Computed values

Calculations on tetragonal CuHg$_{2}$BSe$_{4}$ in No. 121 with DFT-r2SCAN yield a cell volume per atom of 22.7 Å³/atom. Calculations on CeCo2Si2 in I4/mmm with DFT-r2SCAN yield a cell volume per atom of 15.3 Å³/atom. In experiments on CeCo2Si2 (I4/mmm), the volume is 15.34 Å³/atom (diffraction). Calculations on olivine-type CaYGaO$_{4}$ with DFT-HSE06 yield a cell volume per atom of 14.1 Å³/atom. Calculations on beta-GaS in P63/mmc with r²SCAN+D4 yield a cell volume per atom of 21.6 Å³/atom. In the lab, it shows a volume of 21.57 Å³/atom (diffraction). Calculations on monoclinic Ta$_{2}$NiSi$_{2}$ in No. 12 with DFT-r2SCAN yield a cell volume per atom of 14.0 Å³/atom. Calculations on monoclinic SrCa$_{4}$O$_{5}$ in No. 12 with DFT-HSE06 yield a cell volume per atom of 14.5 Å³/atom. With DFT-r2SCAN, we obtain for monoclinic indium gallium zinc oxide in No. 12 a cell volume per atom of 11.7 Å³/atom. With DFT-r2SCAN, we obtain for hexagonal Ti$_{4}$AgC$_{3}$ in No. 194 a cell volume per atom of 12.2 Å³/atom. Calculations on orthorhombic Ni$_{3}$Si$_{2}$ in No. 63 with DFT-PBEsol yield a cell volume per atom of 11.1 Å³/atom. Calculations on orthorhombic Ag$_{4}$As$_{2}$O$_{5}$ in No. 52 with DFT-HSE06 yield a cell volume per atom of 17.5 Å³/atom. Calculations on monoclinic Ba$_{2}$Zn$_{2}$(AsO$_{4}$)$_{2}$(TeO$_{3}$) in No. 14 with PBE0 yield a cell volume per atom of 16.0 Å³/atom. With DFT-HSE06, we obtain for cubic lead scandium tantalate in No. 225 a cell volume per atom of 13.4 Å³/atom.